{"compound": "TaCr2", "space_group": "Fd-3m", "system": "+1% uniaxial strain along [111]", "expt.": "unstrained TaCr2 (P63/mmc): volume 14.11 Å³/atom (diffraction)", "method": "HSE", "cell volume per atom [Å3/atom]": 14}
{"compound": "MgScTiCSn", "space_group": "Pmmm", "system": "+0.75% [010] uniaxial strain", "method": "HSE03", "calculated energy gap [eV]": 0.0}
{"compound": "LaSe2", "space_group": "Immm", "system": "biaxial ε∥ = +0.75%, (010) plane", "method": "GGA-PBEsol", "remark": "doubtful", "ε∞ (isotropic average)": 7.779, "direction-averaged n(0)": 2.789}
{"compound": "Fr2LuAgBr6", "space_group": "Fm-3m", "system": "+1.5% [110] uniaxial strain", "method": "GGA-PBEsol", "low-frequency dielectric constant": 11}
{"compound": "ScPd5Al4", "space_group": "P4/mmm", "method": "HISS", "mean density of states in a window of roughly ±0.2 eV centred on EF [states/eV per atom]": 0.313}
{"compound": "Ca2AgY", "space_group": "P4mm", "system": "constrained to the Ca2MgY lattice", "method": "GGA-PBEsol", "remark": "doubtful", "electron-phonon coupling parameter": 0.308}
{"compound": "K2AuSb", "space_group": "Cmcm", "method": "PET-OMAD-S (machine-learned potential)", "remark": "without LO-TO splitting", "ω_max(Γ) [1/cm]": 181}
{"compound": "MoTaN", "space_group": "P4/nmm", "method": "PBEsol+DMFT", "largest local d moment surviving at long times in the paramagnet [μ_B]": 0.134, "largest instantaneous d-shell magnetic moment [μ_B]": 1.644, "mass enhancement m*/m": 1.103}
{"compound": "NbCdCl4", "space_group": "C2/m", "method": "HSE06+D3(BJ)", "remark": "without LO-TO splitting", "ω_max(Γ) [1/cm]": 351}
{"compound": "ordered ZnSe0.2S0.6Te0.2", "space_group": "Cm", "method": "GGA-PBEsol", "cell volume per atom [Å3/atom]": 21}
{"compound": "HfV2S4", "space_group": "Imma", "method": "GGA-PBEsol", "lowest optical-branch frequency at the BZ center (negative for an imaginary mode) [1/cm]": -77.07}
{"compound": "AlInGaBAs4", "space_group": "Pm", "method": "HSE", "calculated minimum direct band gap [eV]": 1.018}